Computed values

[r2SCAN meta-GGA] NiSi2 (space group Pnnm, orthorhombic): ΔH_f = -0.16 eV/atom; vs lab value: NiSi2 (Fm-3m): formation enthalpy = -87.7 kJ/mol (thermochemical value of Oelsen and Samson-Himmelstjerna)
[RPBE] Rh3Au/Os(0001) at +0.7% strain, 110 °C, 10000 Pa: energy of the most favorable exchange with the second layer = 1.03 eV, E_act for O + H = 1.29 eV
[r2SCAN meta-GGA] SmErRh2Ga4 (space group Amm2, orthorhombic): ρ = 9.17 g/cm^3, Fermi-level density of states = 0.62 per eV per atom
[DFT (PBE)] LiBaPdGe(001) (space group P21/m, monoclinic): surface energy per unit area = 0.41 J/m²
[HSE06 hybrid DFT] Cs2TeS3 (space group Pnma, orthorhombic): computed bandgap = 3.34 eV
[PBE] Rh/Ru(0001): centre of gravity of the d band = -2.10 eV, energy of the most favorable exchange with the second layer = 0.35 eV, overpotential for the oxygen reduction reaction = 1.29 V, η_HER = 0.25 V
[PBE] Ru Σ7(21-30) grain boundary with B and Zr solutes: grain boundary energy = -0.225 J/m², grain boundary embrittling potency = 0.108 eV per solute, GB expansion = 1.00 Å
[r²SCAN+rVV10] AgNbS2 (space group P63/mmc, hexagonal): ρ = 6.34 g/cm^3, cohesive energy per atom = 4.90 eV/atom, Fermi-level density of states = 0.036 per eV per atom